First-principles data

Within GGA-PBEsol, In(Sn) (next to 4 Sn) in ordered Sn0.5Ge0.5 [P3m1, No. 156] (1 out of 12) is found to have a density of states within about 0.4 eV of the Fermi level of 0.146 states/eV per atom. Within r²SCAN, Pb substituting for In in InGa2P3 [I-4m2] (1 in 5) is found to have a lattice constant a of 3.962 Å, a lattice constant c of 17.07 Å, a mean distance from the doped site to its 4 nearest neighbours of 2.679 Å and a change in volume per atom of 1.520 %. The (0 0 1) surface plane of body-centered cubic strontium (7.0 Å slab) was studied in r²SCAN, where its work function equals 2.58 eV. In experiments on Sr (Fm-3m), the work function is 2.74 eV (approximate, photoelectric threshold). Within LDA, a two-dimensional (2D) nanosheet of BiCrS2Br2 [Pmm2, No. 25] (2 layers thick) (remark: doubtful) is found to have a work function of 6.16 eV. A two-dimensional (2D) nanosheet of C (carbon) [R-3m, No. 166] (2 layers thick) was studied in LDA (remark: doubtful), where its work function equals 4.64 eV. Experimentally, C (graphene, P63/mmc) has a work function of 4.6 eV (monolayer). In4AlGaP4As2 [C222] was studied in rSCAN (remark: doubtful: it includes the strain energy of another functional's geometry), where its formation energy equals -0.44 eV/atom. Within GGA-PBEsol, ScAlO3 (scandium orthoaluminate) [R32, No. 155] (remark: doubtful) is found to have a hole mass (harmonic mean over directions) of 1.786 m_e. Within GGA-PBEsol, the (0 0 1) surface plane of CaBi2 [Cmcm, No. 63] (4.5 Å slab) is found to have a work function of 3.77 eV. Within BLYP, the (0 1 0) surface plane of NiSi (nickel monosilicide) [Pmmn, No. 59] (8.1 Å slab) is found to have a work function of 4.32 eV. In experiments on NiSi (Pnma), the work function is 4.82 eV. Neutral V(Zr) in ZrGa3 [C2/m, No. 12] (calculated in a cell of 32 atoms) was studied in GGA-PBE, where its density of states within about 0.4 eV of the Fermi level equals 0.314 states/eV per atom. The (0 1 0) surface plane of In3Al2NAs4 [R3m, No. 160] (4.0 Å slab) was studied in GGA-PBEsol, where its ionization energy equals 5.40 eV. The (0 0 1) surface plane of rutile-type zirconium(IV) oxide (8.2 Å slab) was studied in GGA-PBE, where its electron affinity equals 2.20 eV. Measurements on ZrO2 (phase not stated) find an electron affinity of 2.07 eV.